Calculated properties

| Compound | Symmetry | System | Theory | Incompressibility [GPa] | experiment |
|---|---|---|---|---|---|
| rutile-type iridium oxide | - | at 6 GPa | PET-OMAD-S (machine-learned potential) | 313 | - |
| A-type lanthanum oxide | - | - | DFT (PBEsol) | 124 | bulk modulus 113 GPa (powder, high-pressure equation of state) |
| tantalum phosphide | P$\bar{6}$m2 | - | DFT (PBEsol) | 216 | TaP (I41md): bulk modulus 225 GPa (synchrotron XRD in a diamond anvil cell) |
| Cd4TeS3 | Cm | - | PET-OMAD-S (machine-learned potential) | 53 | - |
| WC-type hafnium monosulfide | - | - | DFT (PBEsol) | 168 | - |
| Zr$_4$CN$_3$ | Pm$\bar{3}$m | - | PET-OMAD-S (machine-learned potential) | 232 | - |
| rock-salt calcium sulfide | - | - | DFT (PBEsol) | 62 | bulk modulus 64 GPa |
| ScAlN$_2$ | R3m | - | DFT (PBEsol) | 166 | - |
| antifluorite beryllium carbide | - | -0.8% biaxial strain in the (001) plane | DFT (PBEsol) | 219 | - |
| palladium | - | - | DFT (PBEsol) | 205 | bulk modulus 193.06 GPa (cubic, 298 K) |
| indium | Cmce | - | DFT (PBEsol) | 39 | In (I4/mmm): bulk modulus 39.1 GPa (piston-cylinder compression) |
| NaCl-type strontium sulfide | - | - | DFT (PBEsol) | 53 | bulk modulus 58 GPa |
| rock-salt CsF | Fm-3m | - | DFT (PBE) | 21 | bulk modulus 25 GPa (295 K, average of room-temperature measurements in Landolt-Börnstein) |
| CaB$_2$SnO$_6$ | R$\bar{3}$ | - | PET-OMAD-S (machine-learned potential) | 121 | - |
| gallium antimonide | - | - | DFT (PBEsol) | 51 | bulk modulus 56.9 GPa (zincblende, elastic constants) |
| TiNbCu$_2$ | Pmmm | - | DFT (PBEsol) | 160 | - |